Computed values

magnesium and silicon co-doped zinc blende Al0.75Sc0.25N, 8.33 at.% Mg and 8.33 at.% Si on the cation sublattice, σ = 0, single SQS configuration, Al28Sc12Si4Mg4N48 by DFT (PBEsol) (remark: not checked against measurements) => lattice parameter a 4.503 Å
anatase-based superlattice with TiO2 and SnO2 layers parallel to the (100) plane, 2 and 2 cation planes in turn, stress-free, space group Pmna, the ideal anatase cell's axes by DFT-LDA (remark: not checked against measurements) => lattice parameter a 3.821 Å, lattice constant b 3.885 Å, lattice parameter c 9.918 Å, V/Z 36.81 Å3
cubic CaO (Fm-3m) by RPBE => lattice parameter a 4.886 Å
orthorhombic LiRh3 (Imm2) by DFT (PBEsol) => lattice parameter a 2.6396 Å, lattice constant b 8.5382 Å, lattice parameter c 4.6247 Å
h-BN-like Zn0.67Mg0.33O with 4.17% Zr and 4.17% compensating vacancies on the cation sublattice, constrained to be planar, σ = 0, single SQS configuration, Zn28Mg16Zr2O48 by r2SCAN meta-GGA (remark: not checked against measurements) => lattice parameter a 3.457 Å, lattice constant c 4.387 Å
rutile TiO2 with 2 La for Ti and 1 O vacancy in 8 formula units, lowest arrangement found, (101) film clamped to the lattice of MoO2, space group P1, the ideal rutile cell's axes by DFT-LDA (remark: not checked against measurements; the rutile cell is probably only metastable; the rutile cell is partly reconstructed; for one orientation of the dopants; the film keeps a shear from its dopants' order) => lattice parameter a 4.896 Å, lattice constant b 4.827 Å, lattice parameter c 3.137 Å
AlN with dual cation substitution by Mg (8.33%) and Zr (8.33%) in the layered-hexagonal (h-BN-type) phase, layers held planar, on a wurtzite-phase (0001) template at -2% epitaxial strain, single quasirandom Al40Mg4Zr4N48 supercell by DFT (PBEsol) (remark: not checked against measurements) => lattice parameter a 3.119 Å, lattice constant c 4.599 Å
Ca/W co-substituted Pca2₁ ZrO2 (Ca on 3.12% of cation sites, W on 3.12% of cation sites), σ = 0, single SQS configuration, Zr30CaWO64 by DFT (PBEsol) (remark: not checked against measurements) => lattice parameter a 5.260 Å, b 5.054 Å, lattice constant c 5.077 Å
ZrSi2 (Cmcm), C49 structure, axes c < a < b by RPBE => lattice parameter a 3.721 Å, lattice constant b 14.893 Å, lattice parameter c 3.695 Å [experiment: a = 3.706, b = 14.735, c = 3.672 Å (diffraction, on the paper's own axes)]
planar-constrained hexagonal h-ZnO with 25% of the cations replaced by Ca, on a wurtzite-phase (0001) template at +3% epitaxial strain, single quasirandom Zn36Ca12O48 supercell by r²SCAN+rVV10 (remark: not checked against measurements) => lattice parameter a 3.472 Å, lattice constant c 4.653 Å
cubic rocksalt (B1) AlN with magnesium and germanium substituting 12.5% and 12.5% of the cations, respectively, σ = 0, single SQS configuration, Al36Mg6Ge6N48 by DFT (PBEsol) (remark: not checked against measurements) => lattice parameter a 4.093 Å
D1a WNi4 by RPBE => lattice parameter a 5.7874 Å, lattice parameter c 3.5836 Å [experiment: a = 5.73 Å (tI10)]
Sc/Mo co-substituted Pca2₁ Hf0.5Zr0.5O2 (Sc on 12.5% of cation sites, Mo on 6.25% of cation sites), σ = 0, single SQS configuration, Hf13Zr13Sc4Mo2O64 by HSE06 hybrid DFT (remark: not checked against measurements) => lattice parameter a 5.274 Å, b 5.033 Å, lattice constant c 5.064 Å
cubic CuBe (Pm-3m) by DFT (PBEsol) => lattice parameter a 2.665 Å [experiment: a = 2.698 Å (CsCl type)]
zinc blende AlN with B on 16.7% of the cation sites and Lu on 16.7% of the cation sites, stress-free, one quasi-random Al32B8Lu8N48 cell by r2SCAN meta-GGA (remark: not checked against measurements) => lattice parameter a 4.407 Å
beryllium and hafnium co-doped zinc blende AlN, 8.33 at.% Be and 8.33 at.% Hf on the cation sublattice, σ = 0, single SQS configuration, Al40Be4Hf4N48 by r²SCAN+rVV10 (remark: not checked against measurements) => lattice parameter a 4.387 Å
V-substituted anatase TiO2 with 4 of the Ti atoms replaced and 1 removed in every 12 formula units, energetically preferred among sampled configurations, mechanically free, P1 structure, axes a ≤ b of the anatase parent cell by DFT (PBEsol) (remark: not checked against measurements) => lattice parameter a 3.751 Å, lattice constant b 3.774 Å, lattice parameter c 9.339 Å, V/Z 33.05 Å3, maximum deviation of the cell angles from 90° 0.5 deg
AlN with dual cation substitution by Zn (16.7%) and Si (16.7%) in the layered-hexagonal (h-BN-type) phase, layers held planar, on a wurtzite-phase (0001) template at -3% epitaxial strain, single quasirandom Al32Zn8Si8N48 supercell by DFT-LDA (remark: not checked against measurements) => lattice parameter a 2.987 Å, lattice constant c 5.045 Å
AlN with dual cation substitution by Zn (25%) and Ge (25%) in the layered-hexagonal (h-BN-type) phase, layers held planar, σ = 0, single SQS configuration, Al24Zn12Ge12N48 by DFT (PBEsol) (remark: not checked against measurements) => lattice parameter a 3.315 Å, lattice constant c 4.411 Å
rutile TiO2 supercell (16 formula units) with 1 Dy substituting for Ti and 1 F for O, lowest-energy configuration found, relaxed to zero stress, space group Cm, parent rutile axes with a ≤ b by DFT (PBEsol) (remark: not checked against measurements; the rutile cell can't hold a distortion that may lower it) => lattice parameter a 4.627 Å, lattice constant b 4.628 Å, lattice parameter c 2.987 Å, V/Z 31.97 Å3, maximum deviation of the cell angles from 90° 1.3 deg
perovskite-structured LaLuO3, (110)-oriented film under -2% biaxial strain, Pnma phase, pseudocubic axes with a ≤ b by r²SCAN+rVV10 (remark: not checked against measurements) => lattice parameter a 4.163 Å, lattice constant b 4.163 Å, lattice parameter c 4.067 Å, V/Z 70.41 Å3, average cation–anion–cation bond angle between linked octahedra 142.9 deg, maximum deviation of the cell angles from 90° 2.6 deg
GaN with dual cation substitution by Ca (8.33%) and Si (8.33%) in the layered-hexagonal (h-BN-type) phase, layers held planar, on a wurtzite-phase (0001) template at 0% epitaxial strain, single quasirandom Ga40Ca4Si4N48 supercell by r2SCAN meta-GGA (remark: not checked against measurements) => lattice parameter a 3.208 Å, lattice constant c 5.132 Å
Al0.67Sc0.33N with dual cation substitution by Mg (8.33%) and Si (8.33%) in the layered-hexagonal (h-BN-type) phase, layers held planar, σ = 0, single SQS configuration, Al24Sc16Si4Mg4N48 by r²SCAN+rVV10 (remark: not checked against measurements) => lattice parameter a 3.440 Å, lattice constant c 4.278 Å
polar o-ZrO2 with 12.5% of the cations replaced by Sc and 3.12% of the O sites left vacant as compensation, (001) film, -2% epitaxial strain, one Zr28Sc4O62 SQS supercell by r²SCAN+rVV10 (remark: not checked against measurements; the polar phase is strongly distorted) => lattice parameter a 5.127 Å, b 4.963 Å, lattice constant c 5.162 Å